villiaumite (sodium fluoride) | DFT-r2SCAN | volume 12.1 Å³/atom [experiment: volume 12.44 Å³/atom (303 K, diffraction)]
La2AlO3N in P4/nmm, no. 129 | DFT-r2SCAN | volume 13.9 Å³/atom
Li2AgF5 in C2/c, no. 15 | r²SCAN+rVV10 | magnetic moment 0.00 μB/atom
TmPdGe in Imm2, no. 44 | DFT-PBE | formation energy -0.96 eV/atom
Sb2O5 (antimonic oxide) in Cc, no. 9 | DFT-r2SCAN | formation energy -1.24 eV/atom [experiment: Sb2O5 (cubic): formation enthalpy -1007.5 kJ/mol (298 K)]
CrV2O6 in Pc, no. 7 | DFT-r2SCAN | magnetic moment 0.44 μB/atom
ZnBe2Cl6 in I-42d, no. 122 | DFT-PBE | volume 24.4 Å³/atom
ordered Mg0.5Hg1.5Hf in P4/mmm, no. 123 | DFT-r2SCAN | bulk modulus 96 GPa